First-principles data

When 1T-HfSe₂ is calculated with rVV10, the atomic volume is 25.8 Å³/atom. We ran r²SCAN on In₂Ga₃P₃O₃ (Pmm2) and found that its atomic volume is 20.6 Å³/atom. We ran PBEsol on Mn₂FeNi (Pmm2) (at 2 GPa) and found that its atomic volume is 10.1 Å³/atom. When ZrPt₇ (Fm3̄m) is calculated with LDA, the atomic volume is 15.3 Å³/atom. When inverse Heusler Mn2FeAl (F-43m) is calculated with LDA (remark: doubtful), the atomic volume is 10.7 Å³/atom. We ran HSE06 on CaLaPdZn₂ (Imm2) (+1.2% biaxial strain in the (100) plane) and found that its atomic volume is 23.5 Å³/atom. When polar orthorhombic ZrO₂ (+0.5% biaxial strain in the (010) plane) is calculated with r²SCAN, the atomic volume is 11.5 Å³/atom. Experimentally, unstrained ZrO2 (Pca21) has a volume of 11.28 Å³/atom (diffraction). We ran SevenNet-l3i5 (machine-learned potential) on Sc3Se2P2 (C2/m) and found that its atomic volume is 21.9 Å³/atom. We ran PBEsol on BaIrPdO6 (P312) and found that its atomic volume is 14.9 Å³/atom. When 27R-SiC (-1.6% biaxial strain in the (0001) plane) is calculated with MACE-MPA-0+D3(BJ) (machine-learned potential), the atomic volume is 10.1 Å³/atom. Measurements on unstrained SiC (27-layer polytype, R3m) find a volume of 10.34 Å³/atom (diffraction). When ScHfGe4 (Pm) is calculated with r²SCAN, the atomic volume is 18.1 Å³/atom. We ran r²SCAN on K₃Ta₂AsO₉ (P3̄m1) and found that its atomic volume is 11.8 Å³/atom. We ran PET-OMat-S (machine-learned potential) on ScZrRuFe (F4̄3m) (-0.75% biaxial strain in the (001) plane) and found that its atomic volume is 16.1 Å³/atom. We ran optB86b-vdW on Ti₂IrB₂ (P4/mbm) and found that its atomic volume is 11.1 Å³/atom. We ran PBEsol on fluorite-type PtSn₂ (+2% biaxial strain in the (111) plane) and found that its atomic volume is 22.8 Å³/atom. When unstrained PtSn2 (Fm-3m) is measured, the volume is 22.19 Å³/atom (diffraction). When N₂H₈AtCl (F4̄3m) is calculated with r²SCAN+D4, the atomic volume is 12.0 Å³/atom.